Calculated properties

According to PET-OMAD-S (machine-learned potential), SrMg4Ge3 (P4/mmm) has a bulk elastic modulus of 47 GPa.
As measured, unstrained Pt3Ag (Pm-3m) has a volume of 14.83 Å³/atom (diffraction). According to EAM (force field), L12 Pt3Ag (Pm-3m) (+0.8% biaxial strain in the (001) plane) has a cell volume per atom of 15 A^3/atom.
According to SCAN0, ZrSiGe2O8 (Immm) (at 5 GPa) has a cell volume per atom of 9 A^3/atom.
According to HSE, Ca2AuPd (P4/mmm) has a calculated bandgap of 0.0 eV.
At the GGA-PBEsol level, Cu2HgSiSe3S (Cm) shows a polycrystalline transverse sound velocity of 2.070 km s⁻¹ and a Debye characteristic temperature from elastic data of 250.0 K.
At the PET-OMAD-S (machine-learned potential) level, Ir4NiSi2 (R-3m) (+3% biaxial strain in the (0001) plane) shows a cell volume per atom of 14 A^3/atom.
Measurements on In2CuO4 (I4/mmm) find a volume of 13.51 Å³/atom (diffraction). At the HSE level, In2CuO4 (P4/ncc) (remark: not the ground state) shows a cell volume per atom of 12 A^3/atom.
According to r²SCAN, Ga4N3As (P3m1) (+1.5% uniaxial strain along [1-100]) (remark: without LO-TO splitting) has a top zone-centre optical mode of 648 cm⁻¹.
According to MACE-MPA-0 (machine-learned potential), AuZn5 (P-62m) (remark: without LO-TO splitting) has a top zone-centre optical mode of 160 cm⁻¹.
According to GGA-PBEsol, TlBiF4 (R-3m) has a Debye characteristic temperature from elastic data of 209.0 K.
According to HSE06+D3(BJ), ScAt3 (Cmcm) has a cell volume per atom of 37 A^3/atom.
At the rVV10 level, MnPtO4 (P-1) shows a cell volume per atom of 11 A^3/atom.
According to r²SCAN, W2Ru3PtNi2 (Fmmm) has a formation energy of 0.0 eV per atom.
When Ag2CdSiS4 (Pmn21) is measured, a = 7.957 Å (single crystal, 294 K, single-crystal X-ray diffraction, on the paper's own axes). At the r²SCAN level, Ag2CdSiS4 (Pmn21) (-2.4% biaxial strain in the (010) plane) shows a lattice constant a of 7.465 Å, a lattice parameter b of 7.252 Å, a lattice constant c of 6.448 Å, a density of 4.609 g cm⁻³, an average nearest-neighbour interatomic distance of 2.276 Å and a shortest center-to-vertex distance in the Si coordination polyhedron of 2.122 Å.
At the r²SCAN level, ordered Mg0.75Hg0.25S (Cmmm) (+5.4% shear strain between [100] and [010]) shows an E_strained − E_unstrained of 7.901 meV per atom and a σ_shear of 2.513 GPa.
According to PET-OMat-S (machine-learned potential), TiSn3S6Se2 (C2/m) has a lowest q = 0 optical phonon frequency ν_opt (minus sign if imaginary) of 22.94 cm⁻¹.
According to GGA-PBEsol, Zn6SnO8 (Fm-3m) has a formation energy of -1.4 eV per atom.
According to PET-OMat-S (machine-learned potential), CoPt (R-3m) (on the lattice of RhPt) has a lowest q = 0 optical phonon frequency ν_opt (minus sign if imaginary) of 41.76 cm⁻¹.
According to LDA, LaTeF (P-6m2) has a Debye characteristic temperature from elastic data of 295.5 K.
At the PBE0 level, CsKRb2Mg4P4 (I4mm) (+2% biaxial strain in the (100) plane, other dimensions held) shows a calculated bandgap of 2.7 eV.
According to r²SCAN, ordered SnMnS1.5Te0.5 (Pm) has a formation energy of -0.6 eV per atom.
At the HSE level, NbPt2 (I4/mmm) shows a lowest q = 0 optical phonon frequency ν_opt (minus sign if imaginary) of 114.7 cm⁻¹.
At the MS-B86bl level, AuPSeS (P1) (remark: doubtful) shows a directionally averaged hole effective mass (harmonic mean) of 0.821 m0.
At the HISS level, Au3AgZn2 (P4/mmm) shows a calculated bandgap of 0.0 eV.
At the GGA-PBEsol level, SrMgAg5 (I-4m2) (-1.5% uniaxial strain along [001]) shows a density of states within about 0.2 eV of the Fermi energy of 0.389 states/eV per atom, an E_strained − E_unstrained of 1.471 meV per atom and a uniaxial stress (tension positive) of -1.644 GPa.
At the MACE-MPA-0 (machine-learned potential) level, NaKPdC2 (P3m1) (remark: without LO-TO splitting) shows a top zone-centre optical mode of 1842 cm⁻¹.
According to GGA-PBEsol, HfIrRhNi (Pmmm) (remark: without LO-TO splitting) has a top zone-centre optical mode of 223 cm⁻¹.
According to SevenNet-0 (machine-learned potential), InGa2AsSb2 (P3m1) (-1.2% biaxial strain in the (0001) plane) has an E_strained − E_unstrained of 1.757 meV per atom and an avg. in-plane stress (+ = tension) of -0.798 GPa.
At the PET-OMat-S (machine-learned potential) level, Co7Al (Fm-3m) shows a cell volume per atom of 11 A^3/atom.
According to GGA-PBEsol, Ca2Bi2O7 (C2/m) (on the lattice of Ca2V2O7) (remark: doubtful) has a direction-averaged optical dielectric constant of 5.550 and a long-wavelength index of refraction (isotropic average) of 2.356.
According to rVV10, ordered GaBr2I0.5Cl0.5 (Cm) has a VRH shear modulus G of 9.65 GPa, a polycrystalline Young's modulus (Hill) of 24.97 GPa and a polycrystalline Poisson's ratio ν (Hill average) of 0.294.
According to HSE03+SOC, NaSrCaInBr6 (R3) has a lowest q = 0 optical phonon frequency ν_opt (minus sign if imaginary) of 40.93 cm⁻¹.